[LDA] Y₆B₇F₆ [Amm2], compare: mixture: volume in LDA = 12.73 Å³ per atom, formation energy in LDA = -2.148 eV per atom
[LDA] lanthanum nickel antimonide LaNiSb [P6₃/mmc], compare: mixture: volume in LDA = 22.36 Å³ per atom, formation energy in LDA = -0.887 eV per atom
[LDA] magnesium nickel phosphide Mg₆Ni₁₆P₇ [Fm-3m], compare: mixture: volume in LDA = 11.31 Å³ per atom, formation energy in LDA = -0.624 eV per atom
[LDA] calcium palladium arsenide CaPd₂As₂ [I4/mmm], compare: mixture: volume in LDA = 18.01 Å³ per atom, formation energy in LDA = -0.788 eV per atom
[LDA] LiIn3Bi [P4mm], compare: mixture: volume in LDA = 23.66 Å³ per atom, formation energy in LDA = -0.166 eV per atom
[LDA] Ni3CdZn2 [P4/mmm], compare: mixture: volume in LDA = 11.97 Å³ per atom, formation energy in LDA = -0.190 eV per atom
[LDA] NaCo(CO₃)₂ [R-3], compare: mixture: volume in LDA = 9.12 Å³ per atom, formation energy in LDA = -1.674 eV per atom
[LDA] InBi [P4/nmm], compare: structure: volume in LDA = 28.47 Å³ per atom, formation energy in LDA = -0.008 eV per atom; vs lab value: volume 29.88 Å³/atom (diffraction)
[LDA] potassium tetraperoxotantalate(V) (K₃Ta(O₂)₄) [I-42m], compare: mixture: volume in LDA = 13.78 Å³ per atom, formation energy in LDA = -1.721 eV per atom
[LDA] LiCa₂Pd₂ intermetallic [Immm], compare: mixture: volume in LDA = 19.87 Å³ per atom, formation energy in LDA = -0.619 eV per atom
[LDA] lithium palladium hydride LiPdH [P4/mmm], compare: mixture: volume in LDA = 9.34 Å³ per atom, formation energy in LDA = -0.498 eV per atom
[LDA] Sn2AsS [R-3m], compare: mixture: volume in LDA = 22.72 Å³ per atom, formation energy in LDA = -0.232 eV per atom
[LDA] CsCl-type NiGa, compare: structure: volume in LDA = 11.46 Å³ per atom, formation energy in LDA = -0.427 eV per atom; vs lab value: volume 12.09 Å³/atom (diffraction), formation enthalpy -89.7 kJ/mol (give or take 0.02, by high-temperature direct synthesis calorimetry)
[LDA] Li₃(N₃)Br₂ [C2/m], compare: mixture: volume in LDA = 14.49 Å³ per atom, formation energy in LDA = -0.990 eV per atom
[LDA] rubidium zirconium chloride RbZrCl₅ [C2/m], compare: mixture: volume in LDA = 25.72 Å³ per atom, formation energy in LDA = -2.075 eV per atom
[LDA] cobalt aluminum germanide Co₂AlGe₂ [P-3m1], compare: mixture: volume in LDA = 12.83 Å³ per atom, formation energy in LDA = -0.403 eV per atom
[LDA] PbP₂O₇ [P2₁2₁2₁], compare: mixture: volume in LDA = 13.62 Å³ per atom, formation energy in LDA = -2.034 eV per atom
[LDA] lutetium yttrium beryllium boride LuY₂BeB₅ [Amm2], compare: mixture: volume in LDA = 11.82 Å³ per atom, formation energy in LDA = -0.523 eV per atom
[LDA] iron nickel phosphide FeNi₂P₂ [P-4m2], compare: mixture: volume in LDA = 11.25 Å³ per atom, formation energy in LDA = -0.569 eV per atom
[LDA] Na3PO4 [Pmn21], compare: structure: volume in LDA = 12.94 Å³ per atom, formation energy in LDA = -2.427 eV per atom; vs lab value: Na3PO4 (P-421c): formation enthalpy -457 kcal/mol (298 K)
[LDA] dihafnium silicide (Hf₂Si) [I4/mcm], compare: elements: volume in LDA = 17.68 Å³ per atom, formation energy in LDA = -0.791 eV per atom; vs lab value: formation enthalpy -190 kJ/mol (298 K)
[LDA] rubidium sodium lutetium fluoride Rb₅Na₇Lu₄F₂₄ [P2], compare: mixture: volume in LDA = 14.81 Å³ per atom, formation energy in LDA = -3.459 eV per atom
[LDA] barium germanide BaGe₃ [P6₃/mmc], compare: mixture: volume in LDA = 23.84 Å³ per atom, formation energy in LDA = -0.442 eV per atom
[LDA] potassium copper gold iodide K₂CuAuI₄ [Fmm2], compare: mixture: volume in LDA = 33.97 Å³ per atom, formation energy in LDA = -0.714 eV per atom
[LDA] cuprostibite (dicopper antimonide), compare: elements: volume in LDA = 15.26 Å³ per atom, formation energy in LDA = 0.016 eV per atom; vs lab value: volume 16.28 Å³/atom (diffraction), formation enthalpy -12 kJ/mol (thermochemical compilation)
[LDA] magnesium metaphosphate (MgP₂O₆) [C2], compare: structure: volume in LDA = 12.85 Å³ per atom, formation energy in LDA = -2.664 eV per atom